First-principles data

| crystal | system | theory | calculated energy band gap [eV] | lab value |
|---|---|---|---|---|
| palmierite-type strontium orthovanadate | +1% biaxial strain in the (10-10) plane | HSE06 | 5.34 | unstrained Sr3V2O8 (R-3m): optical gap 3.75 eV (powder, diffuse reflectance edge) |